{"compound": "rhombohedral CoRh3Bi4S4", "space_group": "R3, #146", "method": "HSE06 hybrid DFT", "heat of formation [eV/atom]": -0.48}
{"compound": "HfOS", "space_group": "P213", "system": "-3% uniaxial strain along [001]", "method": "HSE06@PBE", "calculated VBM–CBM gap [eV]": 3.94}
{"compound": "TiCoCu", "space_group": "I4mm", "method": "DFT (PBEsol)", "heat of formation [eV/atom]": -0.22}
{"compound": "hexagonal Mo4GeC2P", "space_group": "P-6m2, #187", "method": "r2SCAN meta-GGA", "heat of formation [eV/atom]": -0.15}
{"compound": "monoclinic KNaUCl6", "space_group": "Cm, #8", "method": "DFT (PBEsol)", "net magnetization [Bohr magnetons per atom]": 0.22}
{"compound": "triclinic Li4MnVAs3O12", "space_group": "P1, #1", "method": "r2SCAN meta-GGA", "incompressibility [GPa]": 78}
{"compound": "hexagonal Mg2PtAl", "space_group": "P63/mmc, #194", "method": "HISS", "average DOS within approximately ±0.2 eV of the Fermi level [states/eV per atom]": 0.199}
{"compound": "trigonal Mn3ZnSeTe3", "space_group": "P3m1, #156", "method": "PBEsol+DMFT", "largest long-lived d-shell local moment in the paramagnetic state [μB]": 4.840, "largest instantaneous d-shell magnetic moment [μB]": 4.856}
{"compound": "orthorhombic Cd3MgS3Se", "space_group": "Amm2, #38", "method": "HSE06 hybrid DFT", "calculated direct gap E_g,dir [eV]": 2.229, "hole conductivity effective mass (directional harmonic mean) [m_0]": 0.407, "median photon energy of the optical transitions [eV]": 6.818}
{"compound": "tetragonal NbRu5C4", "space_group": "P4/mmm, #123", "method": "WC", "remark": "doubtful", "average DOS within approximately ±0.2 eV of the Fermi level [states/eV per atom]": 0.612}
{"compound": "epsilon-Ti2N", "system": "uniaxial strain ∥ [001]: -4.5%", "method": "r2SCAN+D3(BJ)", "atomic volume [Å3/atom]": 11.8, "measured": "unstrained Ti2N (P42/mnm): volume 12.37 Å³/atom (diffraction)"}
{"compound": "rhombohedral Sb2S3", "space_group": "R-3c, #167", "method": "DFT (PBEsol)", "remark": "doubtful: it relaxed to a cell whose proportions differ from the given one's by over 8%", "atomic volume [Å3/atom]": 26.0, "measured": "Sb2S3 (Pnma): volume 24.37 Å³/atom (diffraction)"}